First-principles data

GeSCl2 [#33]
functional: HSE06
computed energy gap: 4.60 eV

Pa2C [#164]
functional: r2SCAN
computed energy gap: 0.00 eV

HfC2O6 [#14]
functional: r2SCAN
computed energy gap: 4.02 eV

rhombohedral perovskite AlLaO3
functional: HSE06
computed energy gap: 5.30 eV
observed: band gap 5.6 eV (single crystal, optical measurement)

Ta2PbO7 [#15]
functional: r2SCAN
computed energy gap: 2.13 eV

TiMg22Li3Ge13 [#146]
functional: r2SCAN
computed energy gap: 0.00 eV

InZr3N [#221]
functional: r2SCAN
computed energy gap: 0.00 eV

RuZn16Ge8Si7As32 [P-4]
functional: r2SCANh
computed energy gap: 1.17 eV

HfSe3 [#60]
functional: rev-vdW-DF2
remark: without spin-orbit coupling
computed energy gap: 0.11 eV
observed: HfSe3 (P21/m): band gap 1.02 eV

Y4ON3 [#221]
functional: r2SCAN
computed energy gap: 0.00 eV

IrAcSe3 [#62]
functional: r2SCAN+rVV10
computed energy gap: 0.89 eV

Mg9PtAu6 [Pm-3m]
functional: r2SCAN
computed energy gap: 0.00 eV

GaO [#194]
functional: DD-r2SCANH with spin-orbit coupling
computed energy gap: 2.74 eV

CuSCN [P63mc]
functional: HSE06
computed energy gap: 3.20 eV
observed: band gap 3.6 eV

Si4B2O11 [#2]
functional: HSE06
computed energy gap: 7.13 eV

CuK4Cl5 [#12]
functional: r2SCANh
computed energy gap: 4.50 eV

SnCr2F8 [#13]
functional: HSE06
computed energy gap: 4.02 eV

MnCd4TeSe4 [#82]
functional: HSE06
computed energy gap: 1.48 eV

RuPr2NaO6 [#14]
functional: HSE06
remark: 4f levels left out
computed energy gap: 2.76 eV

In2AuNaS4 [#121]
functional: PBEsol
computed energy gap: 0.48 eV

Cu4Cs2Te3S12 [#146]
functional: r2SCAN+rVV10
computed energy gap: 1.38 eV

RbKCaSnO4 [I-4]
functional: HSE06
computed energy gap: 4.36 eV

RuMo5Cs3Sb3Se3 [#38]
functional: r2SCAN+rVV10
computed energy gap: 0.25 eV

ordered Ba0.5Sr0.5ThSc2PtGeN [#129]
functional: r2SCAN
computed energy gap: 0.00 eV